WPt<sub>6</sub>Ag in P4/mmm / r²SCAN / electronic DOS in a window of about ±0.4 eV centered on the Fermi energy: 0.650 states/eV per atom
monoclinic Cu2SiS3 in Cc, Sn substituting for Si, 1 in 6 / HSE06 / calculated widest gap in the density of states around E<sub>F</sub>: 1.813 eV / calculated electronic gap between occupied and empty levels: 1.813 eV; vs measured: undoped Cu2SiS3 (Cc): band gap = 2.56 eV (powder)
HfTi<sub>2</sub>O in Cmmm / r2SCAN+D3(BJ) / E<sub>f</sub>: -1.59 eV/atom
CoPtNi<sub>2</sub>Si<sub>5</sub> in P3m1, As<sub>Si</sub> center (site 5 of 5), 1/20 substitution / r²SCAN / electronic DOS in a window of about ±0.4 eV centered on the Fermi energy: 0.363 states/eV per atom
Ca2LaBiO6 in R-3, (11-20) surface, 6.0 Å film / SOGGA (remark: doubtful: it includes the strain energy of another functional's geometry) / surface energy γ: 0.97 J m-2
Hf<sub>3</sub>PTe<sub>3</sub> in P2<sub>1</sub>/m, (010) surface plane, 9.6 Å thick layer / rev-vdW-DF2 (remark: doubtful: it includes the strain energy of another functional's geometry) / surface energy γ: 1.16 J m-2
LiFeO<sub>3</sub> in R-3, H<sub>i</sub><sup>×</sup> center, supercell of 40 atoms / HSE06 / calculated electronic gap between occupied and empty levels: 1.998 eV / net magnetic moment of the simulation cell (spin only): 1 Bohr magnetons / maximum atom-resolved spin moment: 2.780 Bohr magnetons
Pd<sub>2</sub>Ag<sub>7</sub> in P-31m, (0001) surface plane, 20.8 Å thick layer / r²SCAN / average nearest-neighbor distance: 2.839 angstrom / height difference between the highest and lowest nuclei in the film: 18.61 angstrom / min. internuclear distance: 2.832 angstrom
Fe<sub>3</sub>Ni<sub>5</sub> in R3m, (11-20) surface plane, 6.2 Å thick layer / PET-OMat-S (machine-learned potential) / surface energy γ: 2.36 J m-2
Sc<sub>2</sub>In<sub>4</sub>Te<sub>5</sub>S<sub>3</sub> in Pm / r2SCAN+D3(BJ) / electronic DOS in a window of about ±0.4 eV centered on the Fermi energy: 0.290 states/eV per atom
AgCuIn<sub>2</sub>Se<sub>4</sub> in I-42m, (100) surface plane, 8.9 Å thick layer / HSEsol / calculated band-gap energy: 1.00 eV; vs measured: AgCuIn2Se4 (alloy, I-42d): band gap = 1.14 eV (film, optical absorption)
MgSc2Au4In in R-3m, (11-20) surface, 9.4 Å film / r2SCAN+SOC / work function φ: 4.03 eV
IrNiGe<sub>2</sub> in Pmc2<sub>1</sub>, (010) surface plane, 11.9 Å thick layer / r²SCAN / electronic DOS in a window of about ±0.2 eV centered on the Fermi energy: 0.316 states/eV per atom
Sc<sub>3</sub>Se<sub>2</sub>S in Immm, (001) surface plane, 17.1 Å thick layer / r2SCAN+SOC / surface energy γ: 0.75 J m-2
Hf<sub>4</sub>PtPd in P4/mmm / r²SCAN / electronic DOS in a window of about ±0.4 eV centered on the Fermi energy: 0.574 states/eV per atom
NbW2Ge2Si4 in I4mm / PBEsol (remark: without LO-TO splitting) / highest optical phonon frequency at Γ: 420 cm^-1
Cu<sub>2</sub>HgSiS<sub>3</sub>Se in Cm / PET-OMat-S (machine-learned potential) (remark: without LO-TO splitting) / highest optical phonon frequency at Γ: 471 cm^-1
Ti<sub>3</sub>Au<sub>4</sub> in I4/mmm / HSEsol / magnetic moment per atom: 0.09 μ_B/atom
TeO<sub>2</sub> in Fdd2 / r²SCAN / E<sub>f</sub>: -1.04 eV/atom; vs measured: TeO2 (P41212): formation enthalpy = -77.58 kcal/mol (291 K)
ordered MoS<sub>1.5</sub>Te<sub>0.5</sub> in P-3m1, v<sub>Te</sub><sup>×</sup> center, vs. pure elements, 36 atoms/cell / rev-vdW-DF2 / defect formation enthalpy ΔH<sub>f</sub>: 1.43 eV
SnGe<sub>4</sub>Si in P1, In<sub>Sn</sub> center (next to 2 Ge and 2 Si), 1/4 substitution / r²SCAN / cell parameter a: 4.069 angstrom / cell length b: 7.102 angstrom / c-axis lattice parameter: 10.82 angstrom / mean dopant–neighbour distance over the 4 closest atoms: 2.578 angstrom / ΔV<sub>atom</sub>/V<sub>atom</sub>: -0.061 %
HfSe2 in C2/m / r2SCAN+D3(BJ) (remark: doubtful) / electron effective mass: 0.44 m_0
Sc8RuCu2 in C2/m, (110) surface, 4.5 Å film / r2SCAN+SOC / calculated band-gap energy: 0.00 eV
Nb<sub>4</sub>VC<sub>2</sub>N<sub>3</sub> in P3m1, Va<sub>Nb</sub><sup>×</sup> center (site 4 of 4), vs. pure elements, 40 atoms/cell / PET-OMAD-S (machine-learned potential) / defect formation enthalpy ΔH<sub>f</sub>: 4.72 eV
Mn2Fe3Pt2Ni3 in P4mm, (110) surface, 7.3 Å film / r2SCAN+rVV10 (remark: not the ground state; doubtful: it includes the strain energy of another functional's geometry) / surface energy γ: 2.28 J m-2
La<sub>2</sub>Sn<sub>2</sub>O<sub>7</sub> pyrochlore / HISS / calculated widest gap in the density of states around E<sub>F</sub>: 5.342 eV / calculated electronic gap between occupied and empty levels: 5.342 eV; vs measured: optical gap = 3.93 eV (cubic, hydrothermal powder, 13 nm crystallites, from absorption edge, UV-vis diffuse reflectance)
BeSnPAs in I212121, Nb substituting for Sn, 1 in 8 / PBEsol / substitution energy E<sub>sub</sub>: 1.27 eV
Ti<sub>5</sub>Te<sub>4</sub> in I4/m, Zr<sub>Ti</sub> center (7-fold site), 1/15 substitution / rVV10 / electronic DOS in a window of about ±0.4 eV centered on the Fermi energy: 0.909 states/eV per atom
TiNbWAl<sub>9</sub> in Cm, v<sub>Al</sub><sup>×</sup> center (next to 8 Al, 3 Ti and 1 W), vs. pure elements, 36 atoms/cell / LDA (remark: doubtful: it includes the strain energy of another functional's geometry) / defect formation enthalpy ΔH<sub>f</sub>: 2.32 eV
Co<sub>2</sub>NiCu<sub>5</sub> in Pmm2, Co<sub>Cu</sub><sup>×</sup> center (site 4 of 5), supercell of 32 atoms / mTASK / electronic DOS in a window of about ±0.4 eV centered on the Fermi energy: 0.546 states/eV per atom / spin polarization around the Fermi energy: -52.43 % / net magnetic moment of the simulation cell (spin only): 18.64 Bohr magnetons / maximum atom-resolved spin moment: 2.159 Bohr magnetons
TaSSe, As<sub>S</sub> center in a sheet, 1/12 substitution / r²SCAN (remark: doubtful) / substitution energy E<sub>sub</sub>: 1.93 eV
ZrMn<sub>6</sub>GaGe<sub>5</sub> in P-6m2, Al<sub>Ge</sub> center (site 4 of 4), 1/15 substitution / BEEF-vdW (remark: doubtful: it includes the strain energy of another functional's geometry) / substitution energy E<sub>sub</sub>: 0.05 eV